Computed values

LiI in Fm-3m by optB88-vdW => bulk modulus 22 GPa; vs observed: bulk modulus 19.2 GPa (rocksalt, 298 K, room-temperature data)
rhombohedral B4C by vdW-DF2 => bulk modulus 214 GPa; vs observed: bulk modulus 241 GPa (polycrystal, 295 K, ultrasonic pulse-echo overlap)
hexagonal La2O3 in P-3m1 by LAK, Reuss's bound, as under hydrostatic pressure => bulk modulus 113 GPa; vs observed: bulk modulus 113 GPa (A-type hexagonal)
c-BAs by PBEsol, Reuss's bound at 300 K, on the crystal relaxed again in that => bulk modulus 136 GPa; vs observed: bulk modulus 148 GPa (cubic)
CrOCl in Pmmn by optB88-vdW, Reuss's bound, as under hydrostatic pressure => bulk modulus 31 GPa; vs observed: bulk modulus 29 GPa (orthorhombic FeOCl-type layered ambient phase, single crystal, single-crystal x-ray diffraction in diamond anvil cell)
θ-Al2Cu in I4/mcm by HSE06 hybrid DFT => bulk modulus 103 GPa; vs observed: bulk modulus 113.4 GPa (4.2 K, ultrasonic pulse-echo)
c-BP by revTPSS => bulk modulus 165 GPa; vs observed: bulk modulus 172 GPa
rock-salt NaF in Fm-3m by rev-vdW-DF2 => bulk modulus 48 GPa; vs observed: bulk modulus 48.53 GPa (NaCl structure, 298 K, from single-crystal elastic constants)
delta-AlO2H in Pmn2_1 by vdW-DF2 => bulk modulus 112 GPa; vs observed: bulk modulus 152 GPa (powder, static compression)
GaCr2C in P6_3/mmc by DFT (PBEsol) => bulk modulus 193 GPa; vs observed: bulk modulus 188 GPa (powder, synchrotron XRD in a diamond anvil cell to 50 GPa)
ScSmO3 in Pnma by PBE+D3 => bulk modulus 169 GPa
monticellite (MgCaSiO4), on the r2SCAN structure by AFQMC, under hydrostatic pressure (remark: in a supercell of 28 atoms, carried to the infinite crystal by the RPA) => bulk modulus 111 GPa; vs observed: bulk modulus 113 GPa (olivine, single crystal, 300 K, isothermal, K' fixed at 4, natural sample with minor Fe, high-pressure X-ray diffraction)
Cr2GeC MAX phase by r2SCAN meta-GGA => bulk modulus 95 GPa; vs observed: bulk modulus 169 GPa (powder, synchrotron XRD in a diamond anvil cell to 48 GPa)
MgCa2Si2O7 in P-42_1m by r2SCAN meta-GGA => bulk modulus 97 GPa; vs observed: bulk modulus 93.5 GPa (powder, synchrotron X-ray diffraction)
2H-MoSe2 by revPBE+D3 => bulk modulus 68 GPa; vs observed: bulk modulus 45.7 GPa
chalcopyrite SnZnP2 by rVV10 => bulk modulus 64 GPa; vs observed: bulk modulus 69.4 GPa (chalcopyrite, 298 K)
olivine-type Al2BeO4 by BLYP => bulk modulus 206 GPa; vs observed: bulk modulus 242 GPa (high-pressure X-ray diffraction)
chalcopyrite ZnGeP2 in I-42d by revPBE+D3, under hydrostatic pressure => bulk modulus 86 GPa; vs observed: bulk modulus 79 GPa (energy-dispersive x-ray diffraction in a diamond anvil cell)
marshite (CuI) by vdW-DF-cx => bulk modulus 46 GPa; vs observed: bulk modulus 36.6 GPa (powder, high-pressure neutron diffraction)
calcite-type FeCO3 by DFT (PBEsol) => bulk modulus 122 GPa; vs observed: bulk modulus 117 GPa (siderite, 300 K)
V2GeC MAX phase by AM05 => bulk modulus 199 GPa; vs observed: bulk modulus 165 GPa (MAX phase)
szomolnokite (FeSO4·H2O) in C2/c by optB88-vdW => bulk modulus 54 GPa; vs observed: bulk modulus 45 GPa (high-pressure diffraction)
cubic SrCl2 by optB86b-vdW => bulk modulus 38 GPa; vs observed: bulk modulus 33.5 GPa (fluorite, single crystal, 300 K, adiabatic, Hill average from single-crystal elastic constants, ultrasonic pulse)
antiferroelectric orthorhombic HfPbO3 by DFT (PBEsol) => bulk modulus 134 GPa; vs observed: bulk modulus 142 GPa (orthorhombic perovskite)